C3H10NI (P21/m): theory against experiment

### Volume
| source | value | notes |
|---|---|---|
| r²SCAN+rVV10 | 10.02 Å³/atom | calculated |
| experiment | 10.52 Å³/atom | 93 K, diffraction |